DFT results

α-Li2O / PBEsol / volume per atom 8.0 Å³ per atom [observed: volume = 8.26 Å³/atom (diffraction)]
zinc-blende CdTe (space group F-43m) / PET-OMAD-S+D3(BJ) (machine-learned potential) / volume per atom 33.0 Å³ per atom [observed: volume = 34.01 Å³/atom (diffraction)]
Au2MgSc (space group Fm-3m) / PET-OMAD-S (machine-learned potential) / volume per atom 18.0 Å³ per atom
anti-NiAs-type NNb / r²SCAN / volume per atom 10.7 Å³ per atom [observed: volume = 10.55 Å³/atom (diffraction)]
B4 MgSe / LDA / volume per atom 25.3 Å³ per atom
Al2CNNb4 (space group P-3m1) / PBEsol / volume per atom 14.1 Å³ per atom
zinc-blende ZnS (space group F-43m) / Stillinger-Weber (force field) / volume per atom 19.7 Å³ per atom [observed: volume = 20.51 Å³/atom (diffraction)]
Mg2ZnO3 (space group I4/mmm) / PET-OMat-S (machine-learned potential) / volume per atom 9.8 Å³ per atom
B11 ZrAg (space group P4/nmm), at 12 GPa / r²SCAN / volume per atom 18.3 Å³ per atom [observed: ZrAg (P4/nmm) at ambient pressure: volume = 19.85 Å³/atom (diffraction)]
cubic BaCl2 (space group Fm-3m), at 2 GPa / PBEsol / volume per atom 30.1 Å³ per atom [observed: BaCl2 (Fm-3m) at ambient pressure: volume = 32.95 Å³/atom (diffraction)]
ordered W0.75Mo0.25 (space group P42/mmc) / EAM (force field) / volume per atom 16.6 Å³ per atom
stannite-type CdCu2GeTe4 / PBEsol / volume per atom 28.0 Å³ per atom
ClNa3O (space group Pm-3m), +1% biaxial strain in the (001) plane / PBEsol / volume per atom 18.3 Å³ per atom [observed: unstrained ClNa3O (Pm-3m): volume = 18.18 Å³/atom (diffraction)]
delta-Al3Ni2 (space group P-3m1), at 6 GPa / LDA / volume per atom 12.6 Å³ per atom
perovskite CMgNi3, +1% biaxial strain in the (001) plane / PBE / volume per atom 11.3 Å³ per atom
CSnTi2 MAX phase, +1% uniaxial strain along [0001] / PBEsol / volume per atom 14.6 Å³ per atom
CuPt-ordered InAlP2 (space group R3m) / GFN1-xTB (tight binding) / volume per atom 23.8 Å³ per atom
AlRuTi2 (space group P3m1) / PBE+rVV10L / volume per atom 15.8 Å³ per atom
Mg2Si (space group Fm-3m), -2.25% biaxial strain in the (001) plane / r²SCAN / volume per atom 20.4 Å³ per atom [observed: unstrained Mg2Si (Fm-3m): volume = 21.34 Å³/atom (diffraction)]
B2NAs (space group P-4m2), -1.5% uniaxial strain along [110] / revTPSS / volume per atom 9.5 Å³ per atom
half-Heusler LiPZn, -1.5% uniaxial strain along [111] / r2SCAN+rVV10 / volume per atom 15.2 Å³ per atom [observed: unstrained LiPZn (F-43m): volume = 16.08 Å³/atom (diffraction)]
alpha-AlNaO2 / MS2 / volume per atom 9.4 Å³ per atom
rutile-type IrO2, +1.6% biaxial strain in the (001) plane / PBEsol / volume per atom 10.7 Å³ per atom [observed: unstrained IrO2 (P42/mnm): volume = 10.68 Å³/atom (diffraction)]
NTaW (space group P3m1) / vdW-DF-cx / volume per atom 12.8 Å³ per atom
hcp Zn (space group P63/mmc), at 4 GPa / PBEsol / volume per atom 13.7 Å³ per atom [observed: Zn (P63/mmc) at ambient pressure: volume = 15.21 Å³/atom (diffraction)]
perovskite F3KMg / PBE+D4 / volume per atom 13.4 Å³ per atom [observed: volume = 12.67 Å³/atom (diffraction)]
B1 PbSe, -1% biaxial strain in the (111) plane / SCAN / volume per atom 28.8 Å³ per atom [observed: unstrained PbSe (Fm-3m): volume = 28.71 Å³/atom (diffraction)]
rock-salt BaSe / r²SCAN / volume per atom 37.0 Å³ per atom [observed: volume = 35.94 Å³/atom (diffraction)]
AgRu2W (space group Fm-3m) / r2SCAN+SOC / volume per atom 14.9 Å³ per atom
C2SiTi (space group P3m1), +0.75% uniaxial strain along [11-20] / LDA / volume per atom 11.4 Å³ per atom
ordered ZnS0.5Te0.5 (space group R3m), -1.5% uniaxial strain along [0001] / PBEsol / volume per atom 23.3 Å³ per atom
BIn3P4 (space group P-43m) / PBEsol / volume per atom 21.1 Å³ per atom